## Ba2 Ga1 Nb1 O6 (space group No. 225)
r²SCAN results
cell volume per atom: 13.1 Å³/atom

## 2H-MoTe2 (space group No. 194)
LDA results
cell volume per atom: 24.2 Å³/atom
measured: volume = 24.96 Å³/atom (diffraction)